TiMo3Se2Te6 (space group P3m1, #156), Sb substitutional on Mo (site 2 of 3), 11.1% Sb doping
functional: r²SCAN+rVV10
unit-cell parameter a: 3.563 Å
cell length c: 27.97 Å
⟨d_NN⟩ (dopant site, 6-fold coordination): 3.023 Å
change in cell volume per atom: 2.771 %

Ti2Co3Ge (space group P6_3/mmc, #194), As substitutional on Ge, on 1 of 6 sublattice sites
functional: r²SCAN
unit-cell parameter a: 4.818 Å
cell length c: 7.427 Å
⟨d_NN⟩ (dopant site, 6-fold coordination): 2.342 Å
change in cell volume per atom: -0.112 %

Y8GeTe3Se3 (space group R-3m, #166), I substitutional on Te, on 1 of 6 sublattice sites
functional: r²SCAN
unit-cell parameter a: 8.318 Å
cell length c: 21.01 Å
⟨d_NN⟩ (dopant site, 6-fold coordination): 3.201 Å
change in cell volume per atom: 0.352 %

AgCrP2S6 (space group P2/c)
functional: r²SCAN+rVV10
remark: not the ground state
unit-cell parameter a: 6.780 Å
unit-cell edge length b: 10.57 Å
cell length c: 5.919 Å
crystal density: 3.375 g/cm^3
⟨d_NN⟩: 2.126 Å
lattice angle β of the conventional cell: 106.0 °
experiment: a = 6.747, b = 10.633, c = 5.886 Å (single crystal, 300 K, single-crystal X-ray diffraction, on the paper's own axes)

In3Ga3Al2P8 (space group Pmm2)
functional: r²SCAN
unit-cell parameter a: 3.973 Å
unit-cell edge length b: 7.945 Å
cell length c: 11.29 Å

Yb2RuH6 (space group Fm-3m, #225)
functional: r²SCAN
unit-cell parameter a: 7.030 Å
experiment: a = 7.248 Å (H6RuSr2 type, X-ray diffraction)

Ti3Pd (space group Pm-3n, #223), Hg substitutional on Pd, on 1 of 8 sublattice sites
functional: r²SCAN
unit-cell parameter a: 5.057 Å
⟨d_NN⟩ (dopant site, 12-fold coordination): 2.872 Å
change in cell volume per atom: 0.958 %

hafnium titanate (HfTiO4) (space group Pnc2, #30), Sc substitutional on Ti, on 1 of 4 sublattice sites
functional: r²SCAN
unit-cell parameter a: 5.095 Å
unit-cell edge length b: 4.779 Å
cell length c: 5.679 Å
⟨d_NN⟩ (dopant site, 4-fold coordination): 2.056 Å
change in cell volume per atom: 2.194 %

chromium tetraphosphide (CrP4) (space group C2/c, #15)
functional: PBEsol
unit-cell parameter a: 5.148 Å
unit-cell edge length b: 10.65 Å
cell length c: 5.624 Å
crystal density: 4.038 g/cm^3
⟨d_NN⟩: 2.215 Å
lattice angle β of the conventional cell: 110.2 °
experiment: a = 5.192, b = 10.761, c = 5.77 Å (powder X-ray diffraction, on the paper's own axes)

Pb3SnS4 (space group Pmn2_1, #31)
functional: r²SCAN
unit-cell parameter a: 11.89 Å
unit-cell edge length b: 6.018 Å
cell length c: 5.973 Å

Hf4CuGa (space group P4/mcc)
functional: r²SCAN
unit-cell parameter a: 6.607 Å
cell length c: 5.243 Å
crystal density: 12.29 g/cm^3
⟨d_NN⟩: 2.732 Å
minimum atomic pair distance r_min: 2.622 Å

Sc2Fe3Ir (space group R-3m, #166), Mn substitutional on Fe, on 1 of 12 sublattice sites
functional: PBEsol
unit-cell parameter a: 4.847 Å
cell length c: 12.56 Å
⟨d_NN⟩ (dopant site, 6-fold coordination): 2.448 Å
change in cell volume per atom: 0.046 %

Ta2Nb4As3P3 (space group P1, #1), Zr substitutional on Nb (site 3 of 4), on 1 of 16 sublattice sites
functional: r²SCAN
unit-cell parameter a: 3.393 Å
unit-cell edge length b: 3.398 Å
cell length c: 17.64 Å
⟨d_NN⟩ (dopant site, 6-fold coordination): 2.650 Å
change in cell volume per atom: 0.625 %

Fr2KAlCl6 (space group Fm-3m, #225)
functional: r²SCAN
unit-cell parameter a: 10.70 Å
crystal density: 3.934 g/cm^3
⟨d_NN⟩: 2.697 Å
minimum atomic pair distance r_min: 2.337 Å

NbAu2 (space group Cmcm, #63), Li substitutional on Au, on 1 of 24 sublattice sites
functional: r²SCAN
unit-cell parameter a: 8.572 Å
unit-cell edge length b: 5.034 Å
cell length c: 4.803 Å
⟨d_NN⟩ (dopant site, 12-fold coordination): 2.873 Å
change in cell volume per atom: -0.457 %

TaW5Mo6 (space group Immm, #71)
functional: r²SCAN
unit-cell parameter a: 4.477 Å
unit-cell edge length b: 6.336 Å
cell length c: 13.46 Å

NbW3Al2N6 (space group R3, #146), C substitutional on N (site 3 of 4), 5.56% C doping
functional: r²SCAN
remark: doubtful: the cells may differ in a second way, such as a distortion that only some of them made, so their differences needn't come from the stated change
unit-cell parameter a: 5.325 Å
cell length c: 17.15 Å
change in cell volume per atom: 1.260 %

CaGa2Sn (space group Pnma, #62), Mg substitutional on Sn, on 1 of 8 sublattice sites
functional: r²SCAN
unit-cell parameter a: 7.328 Å
unit-cell edge length b: 4.468 Å
cell length c: 11.42 Å
⟨d_NN⟩ (dopant site, 5-fold coordination): 2.720 Å
change in cell volume per atom: -1.089 %

Y3IrRhPtZn3 (space group P3, #143), Pd substitutional on Rh, on 1 of 6 sublattice sites
functional: r²SCAN
unit-cell parameter a: 7.179 Å
cell length c: 3.852 Å
⟨d_NN⟩ (dopant site, 9-fold coordination): 2.741 Å
change in cell volume per atom: 0.153 %

CsRb4F5 (space group C2/m)
functional: HSE06
unit-cell parameter a: 13.53 Å
unit-cell edge length b: 4.075 Å
cell length c: 10.00 Å
crystal density: 3.945 g/cm^3
⟨d_NN⟩: 2.828 Å
lattice angle β of the conventional cell: 119.5 °

magnesium sulphide (MgS) (space group P4_2/mnm, #136), As substitutional on S, on 1 of 16 sublattice sites
functional: HSE06
unit-cell parameter a: 6.844 Å
cell length c: 4.088 Å
⟨d_NN⟩ (dopant site, 4-fold coordination): 2.613 Å
change in cell volume per atom: 1.285 %

ZrTi2Sn2Se10, Pb substitutional on Sn in a sheet, on 1 of 6 sublattice sites
functional: r²SCAN
unit-cell parameter a: 3.736 Å
unit-cell edge length b: 32.61 Å
z_max − z_min of the atomic positions: 3.365 Å
⟨d_NN⟩ (dopant site, 6-fold coordination): 2.802 Å
per-atom area change ΔA/A_0: 0.543 %

InPS2Se2 (space group P1, #1), Te substitutional on S (site 1 of 2), on 1 of 12 sublattice sites
functional: HSE06
unit-cell parameter a: 5.964 Å
unit-cell edge length b: 6.003 Å
cell length c: 6.238 Å
mean distance between the dopant and the closest atom: 2.433 Å
change in cell volume per atom: 1.872 %

orthorhombic palladium diselenide
functional: r²SCAN
unit-cell parameter a: 6.235 Å
unit-cell edge length b: 6.237 Å
cell length c: 6.236 Å
experiment: a = 5.72, b = 5.8, c = 7.67 Å (diffraction, on the paper's own axes)